First-principles data

We ran r2SCAN on In2AsSb (space group P4mm) (started as Pmm2) (remark: doubtful) and found that its electronic density of states near the Fermi level (within about 0.4 eV) is 0.344 states/eV per atom.
When ordered Zr$_{0.5}$Ti$_{0.5}$Si (space group Pmc2$_{1}$, No. 26) (-1% uniaxial strain parallel to [100]) is calculated with LDA, the average volume per atom is 15.7 Å3/atom.
When CdZnSSe (space group P3m1) is calculated with PBE (remark: without LO-TO splitting), the maximum zone-center phonon frequency (no LO-TO splitting) is 281 cm⁻¹.
We ran SevenNet-0 (machine-learned potential) on RuPd$_{4}$PtSi$_{3}$ (space group Pm, No. 6) and found that its bulk modulus B is 162 GPa.
We ran LDA on cubic perovskite KSnI3 (space group Pm-3m) (at 6 GPa) (remark: doubtful: the k-mesh, or the interpolation on it, may be too coarse) and found that its wavenumber of the lowest-lying optical phonon at the Brillouin zone centre (negative if imaginary) is -44.06 cm⁻¹.
We ran r2SCAN on WV$_{2}$RuO$_{10}$ (space group Pmn2$_{1}$, No. 31) and found that its unit cell dimension a is 5.470 Å, its b is 11.64 Å, its c is 6.788 Å, its density ρ is 4.201 g cm⁻³, its average nearest-neighbor distance is 1.752 Å and its shortest Ru–X distance (X in the first shell) is 1.762 Å.
We ran r2SCAN on NbTi$_{2}$CN$_{2}$ (space group I4mm, No. 107) (using the Hf$_{2}$NbCN$_{2}$ cell parameters) and found that its electronic density of states near the Fermi level (within about 0.2 eV) is 0.376 states/eV per atom.
We ran PBEsol on NbTaTi$_{2}$N$_{4}$ (space group Pmm2, No. 25) and found that its average volume per atom is 9.9 Å3/atom.
When Cu$_{3}$Ag$_{2}$ (space group R-3m, No. 166) is calculated with LDA (remark: doubtful: it includes the strain energy of another functional's geometry), the enthalpy of formation is 0.13 eV per atom.
When YAgCs$_{2}$Cl$_{6}$ (space group Fm-3m, No. 225) is calculated with PBE, the density ρ is 3.521 g cm⁻³, the average nearest-neighbor distance is 2.894 Å, the unit cell dimension a is 10.84 Å and the mean distance d$_{avg}$ of the 6 nearest atoms from the Ag site is 2.778 Å. As measured, YAgCs2Cl6 (Fm-3m) has a = 10.693 Å (elpasolite (cubic K2NaAlF6 type), powder X-ray diffraction).
We ran r2SCAN on CoBiCa$_{3}$O$_{6}$ (space group R-3c, No. 167) and found that its largest local magnetic moment (spin contribution) is 0.000 μB.
When GaCo$_{3}$Fe$_{2}$ (space group P4/mmm, No. 123) ((100) plane strained biaxially by -1.5%) is calculated with PBE, the magnetic moment per atom is 1.56 Bohr magnetons per atom.
We ran PBE on VMo$_{3}$S$_{8}$ (space group P-6m2, No. 187) and found that its magnetic moment per atom is 0.06 Bohr magnetons per atom.
We ran LAK on AlIn$_{2}$Sc$_{2}$N$_{5}$ (space group R3m, No. 160) (-1.5% uniaxial strain parallel to [0001]) and found that its harmonic average of the effective mass of holes over crystal directions is 0.666 m₀.
We ran PBE on OsK$_{2}$Cl$_{4}$Br$_{2}$ (space group Imm2, No. 44) (2 GPa) and found that its average volume per atom is 26.3 Å3/atom.
When TiMoN2 (space group P-6) (-1% uniaxial strain along [11-20]) is calculated with PET-OMat-S (machine-learned potential), the average volume per atom is 10.6 Å3/atom.
When MgGeSn4O6 (space group P4mm) (at 3 GPa) is calculated with rev-vdW-DF2, the volumetric change is -8.243 %.
When Ag$_{3}$Ta (space group Pm-3m, No. 221) (-3% uniaxial strain parallel to [111]) is calculated with PBE, the electronic density of states near the Fermi level (within about 0.2 eV) is 1.877 states/eV per atom and the uniaxial stress σ (positive in tension) is -3.404 GPa.
When manganite (HMnO$_{2}$) is calculated with PBE+U, the electron band mass is 1.61 m₀.
When W$_{4}$Ti$_{3}$ (space group Fmmm, No. 69) is calculated with PET-MAD-S 1.6 (machine-learned potential), the average volume per atom is 16.3 Å3/atom.
When GaInSc$_{2}$O$_{6}$ (space group R3, No. 146) ((0001) plane strained biaxially by +0.5%) is calculated with PW91, the electron band mass is 0.43 m₀.
When B20 osmium monosilicide is calculated with HSEsol, the computed E$_{g}$ (direct) is 1.191 eV. Measurements on OsSi (P213) find a band gap of 0.34 eV (direct).
When a sheet of InSbSeTe2 is calculated with RPBE+D3 (remark: doubtful), the electron affinity χ is 4.21 eV.
When α-cristobalite silica (space group P4$_{1}$2$_{1}$2, No. 92) is calculated with MACE-MPA-0 (machine-learned potential), the VRH shear modulus G is 40.31 GPa, the aggregate Young's modulus Y (VRH) is 68.19 GPa, the elastic stiffness coefficient c$_{11}$ is 55.34 GPa, the elastic stiffness coefficient c$_{12}$ is 7.17 GPa, the elastic stiffness coefficient c$_{13}$ is -4.15 GPa and the elastic stiffness coefficient c$_{33}$ is 49.54 GPa. Experimentally, it has a shear modulus of 39.1 GPa (low cristobalite), a Young's modulus of 65.2 GPa (single crystal, Brillouin scattering), a C11 of 59.4 GPa (Brillouin scattering), a C12 of 3.8 GPa (Brillouin scattering), a C13 of -4.4 GPa (Brillouin scattering) and a C33 of 42.4 GPa (single crystal, Brillouin scattering).
When breathing pyrochlore Cr$_{4}$GaCuS$_{8}$ is calculated with PBEsol, the largest local magnetic moment (spin contribution) is 2.920 μB. Experiment gives it an ordered moment of 2.47 μB (for Cr, 2 K, powder neutron diffraction).
When ordered InP$_{0.4}$As$_{0.6}$ (space group Imm2, No. 44) is calculated with r2SCAN+D3(BJ), the harmonic average of the effective mass of holes over crystal directions is 0.084 m₀.
When hcp silver (space group P6$_{3}$/mmc, No. 194) ((11-20) plane strained biaxially by -1.5%) is calculated with PBEsol, the average volume per atom is 16.5 Å3/atom. Measurements on unstrained Ag (P63/mmc) find a volume of 17.81 Å³/atom (diffraction).
When MgBNi$_{3}$ (space group Pm-3m, No. 221) is calculated with revPBE, the electronic density of states near the Fermi level (within about 0.2 eV) is 0.770 states/eV per atom.
We ran PET-OMAD-S (machine-learned potential) on Zn$_{5}$S$_{3}$SeTe (space group Imm2, No. 44) ((001) plane strained biaxially by -1.5%) and found that its average volume per atom is 21.2 Å3/atom.
When titanium ditelluride (space group Fd-3m, No. 227) (using the SnTe$_{2}$ cell parameters) is calculated with PET-OMAD-S (machine-learned potential) (remark: without LO-TO splitting), the maximum zone-center phonon frequency (no LO-TO splitting) is 230 cm⁻¹.
When ordered NiGe$_{0.5}$Si$_{0.5}$ (space group Pmn2$_{1}$, No. 31) ((001) plane strained biaxially by +2%) is calculated with SevenNet-l3i5 (machine-learned potential), the ΔE vs. the undeformed cell is 4.556 meV atom⁻¹ and the direction-averaged in-plane stress σ$_{ip}$ (positive for tension) is 2.806 GPa.
When Zr$_{2}$PbBaO$_{6}$ (space group Pmm2, No. 25) is calculated with MS2 (remark: doubtful), the electron band mass is 0.83 m₀.